tetragonal Sn2CoNiLa (P4/nmm) was studied in r2SCAN, where its electronic density of states near the Fermi level (within about 0.2 eV) equals 0.684 states/eV per atom, its spin polarization near EF equals -15.98 % and its max. atomic spin moment ms equals 1.239 Bohr magnetons.
Experimentally, Ta2C (P-3m1) has a volume of 13.77 Å³/atom (293 K, diffraction). Within PBEsol, anti-CdI2-type ditantalum carbide is found to have a volume of 14 Å³/atom.
In the lab, unstrained KTa0.5Nb0.5O3 (alloy) shows a band gap of 3.6 eV. K2TaNbO6 (Cm) (+1% uniaxial strain along [001]) was studied in GW (G0W0 from r2SCAN), where its theoretical energy gap equals 3.5 eV.
Within r2SCAN, rhombohedral Be5Cd3Te8 (R3m) is found to have a theoretical energy gap of 1.6 eV.
Within SG4, Ba2C2Br (C2/c) (remark: doubtful: it includes the strain energy of another functional's geometry) is found to have an enthalpy of formation of -0.7 eV per atom.
tetragonal Pb2TiMnLa (I-4m2) was studied in r2SCAN (remark: not the ground state; doubtful), where its volume equals 26 Å³/atom.
Within HSE06, monoclinic Cu6Pd2Pt (C2/m) is found to have a theoretical energy gap of 0.0 eV.
Within Stillinger-Weber (force field), rhombohedral ZnSe (zinc(II) selenide) (R3m) (+0.5% biaxial strain in the (0001) plane) is found to have a ΔE vs. the undeformed cell of 0.391 meV per atom and a mean in-plane normal stress in the tension-positive convention of 0.545 GPa.
tetragonal Rb2CsAsO4 (I-42m) was studied in HSE06, where its theoretical energy gap equals 4.9 eV.
Within PBEsol, NaBe4As3 (P4/mmm) is found to have a crystallographic density Dx of 3.663 g/cc, a ⟨dNN⟩ of 2.389 Å, a lattice parameter a of 3.703 Å, a lattice parameter c of 9.384 Å and an average Na-site bond length (20 nearest neighbors) of 3.532 Å.
cubic Co4MnTi (F-43m) was studied in LDA, where its volume equals 11 Å³/atom.
Within HSE06, trigonal MnRe2O8 (manganese perrhenate) (P-3m1) (+1.5% biaxial strain in the (0001) plane, other dimensions held) (remark: not the ground state) is found to have a magnetic moment of 0.5 μ_B/atom.
Within HSE06, ScHf3C2Te2 (P-3m1) (P-3m1 order with 0% unlike pairs) (remark: doubtful: it includes the strain energy of another functional's geometry) is found to have an enthalpy of formation of -1.0 eV per atom.
Within PBEsol, trigonal CrRbSe2O8 (P-3) (spins up-up-down) is found to have a magnetic moment of 0.1 μ_B/atom.
Within PBEsol+DMFT, rhombohedral Cr2CuIO6 (R3) is found to have a largest lasting magnetic moment of any d shell in the paramagnetic regime of 2.901 Bohr magnetons and a largest instantaneous d-shell magnetic moment of 3.041 Bohr magnetons.
monoclinic Ta2InScO8 (P2) was studied in mBEEF, where its electron band mass equals 1.47 mₑ.
trigonal AuPdSb2 (P-3m1) (at 2 GPa) was studied in WC, where its elastic tensor component C13 equals 82.62 GPa, its elastic tensor component C33 equals 185.3 GPa, its elastic tensor component C44 equals 28.27 GPa, its Poisson's ratio (Hill) equals 0.415, its polycrystalline longitudinal elastic wave velocity vl equals 3.676 km/s and its polycrystalline transverse sound velocity equals 1.400 km/s.
Within HSE06, rhombohedral HgCd4Se2Te3 (R3m) (+2.4% uniaxial strain along [11-20]) is found to have an average lateral strain of -0.798 %.
SrGe2Te3 (P-3m1) was studied in HSE06, where its volume equals 30 Å³/atom.
orthorhombic HfLaNO2 (Imma) (at 2.5 GPa) was studied in r2SCAN, where its volume equals 14 Å³/atom.
orthorhombic NbTaSc2O8 (Pnc2) (at 4 GPa) was studied in r2SCAN, where its lattice parameter a equals 5.001 Å, its b equals 4.502 Å, its lattice parameter c equals 12.12 Å, its crystallographic density Dx equals 5.982 g/cc, its ⟨dNN⟩ equals 1.959 Å and its minimum first-shell distance around O equals 1.887 Å.
Hf4NiPd7Pb4 (P-43m) was studied in r2SCAN, where its crystallographic density Dx equals 13.47 g/cc, its ⟨dNN⟩ equals 2.841 Å, its lattice parameter a equals 6.613 Å and its average Pb-site bond length (14 nearest neighbors) equals 3.054 Å.
rhombohedral Al2In3P3As2 (R3m) (at 2 GPa) was studied in r2SCAN, where its theoretical energy gap equals 1.3 eV.
monoclinic SnMo2Se6 (Cm) was studied in r2SCAN+D3(BJ), where its volume equals 22 Å³/atom.
rhombohedral TlIF6 (R-3m) (on the lattice of CsIF6) was studied in PBEsol, where its onset of the high-absorption region (α ≥ 10/μm) equals 3.783 eV, its reflectance (589 nm) equals 8.673 %, its real part of the complex refractive index at 589 nm equals 1.835, its imaginary part of the refractive index at 589 nm equals 0.000, its real part of the complex refractive index at 193 nm equals 1.996 and its imaginary part of the refractive index at 193 nm equals 0.773.
Within PBEsol+SOC, V2InC (P63/mmc) is found to have an electronic density of states near the Fermi level (within about 0.2 eV) of 0.621 states/eV per atom.
Within r2SCAN, NbAlRu (Pmma) is found to have a crystallographic density Dx of 7.897 g/cc, a ⟨dNN⟩ of 2.671 Å, a lattice parameter a of 12.23 Å, a b of 3.960 Å, a lattice parameter c of 7.673 Å and an average Nb-site bond length (12 nearest neighbors) of 2.815 Å.
As measured, GaNi2Fe (orthorhombic martensite) has a saturation moment per atom of 0.792 μB (5 K). cubic GaNi2Fe (Fm-3m) (spins parallel) was studied in optB86b-vdW, where its magnetic moment equals 0.8 μ_B/atom.
orthorhombic B5N3PAs (Imm2) was studied in r2SCAN, where its lattice parameter a equals 2.865 Å, its b equals 2.877 Å, its lattice parameter c equals 20.23 Å, its crystallographic density Dx equals 4.022 g/cc and its ⟨dNN⟩ equals 1.730 Å.
Within PET-MAD-S 1.6 (machine-learned potential), monoclinic GaInNAs (Pm) (remark: without LO-TO splitting) is found to have an ω_max(Γ) of 580 1/cm.
C8H7NO2 (P21) was studied in G0W0+BSE, where its binding energy E_bind of the lowest momentum-direct exciton equals 2.400 eV and its energy of the lowest optically active exciton equals 3.662 eV.
CoIn2TiO6 (R3) (+0.75% biaxial strain in the (0001) plane) was studied in PBEsol+DMFT, where its theoretical energy gap equals 2.7 eV.